First-principles data

Q: What does DFT (PBE) give for the (010) surface of TaNbW2O8 in Cmmm (3.5 Å film)?
A: The DOS within ~0.2 eV of EF is 0.512 states/eV per atom.

Task: estimate the DFT (r2SCAN) result for B2 cobalt aluminide (110) in Pm-3m, No. 221 (9.9 Å thick).
Answer: workfunction 4.95 eV

Task: estimate the DFT (r2SCAN) result for Ag substituting for Re in Re2C in P63/mmc (6.25% Ag).
Answer: DOS within ~0.4 eV of EF 0.343 states/eV per atom

Q: What does DFT (PBE) give for AuAlS3 (010) in Cc, No. 9 (5.6 Å thick)?
A: The E_vac − E_VBM is 6.20 eV.

Task: estimate the DFT (PBE) result for Pb3S2Se in Imm2.
Answer: a-axis length 4.296 Å, b lattice parameter 18.21 Å, unit-cell parameter c 4.321 Å, density ρ 7.513 g cm⁻³, ⟨dNN⟩ 2.962 Å and shortest interatomic distance 2.935 Å

Task: estimate the HSE06@PBE result for a two-dimensional crystal of 4H-tin disulfide in P63mc, No. 186 (3 ML).
Answer: computed electronic band gap 2.16 eV
Experimentally, bulk SnS2 (4-layer polytype, P63mc) has a band gap of 2.22 eV (optical absorption).

Task: estimate the DFT (PBEsol) result for the (11-20) surface of Sr2N in R-3m (9.5 Å film).
Answer: ⟨dNN⟩ 2.406 Å, separation of the film's two opposite outermost atomic planes 7.639 Å and shortest interatomic distance 2.326 Å

Q: What does PBEsol+U give for Ga substituting for C in MnFeC2O6 in R-3 (1 in 8) (remark: not the ground state)?
A: The net μ_spin per cell is 36.94 Bohr magnetons and the maximum local spin moment is 4.658 Bohr magnetons.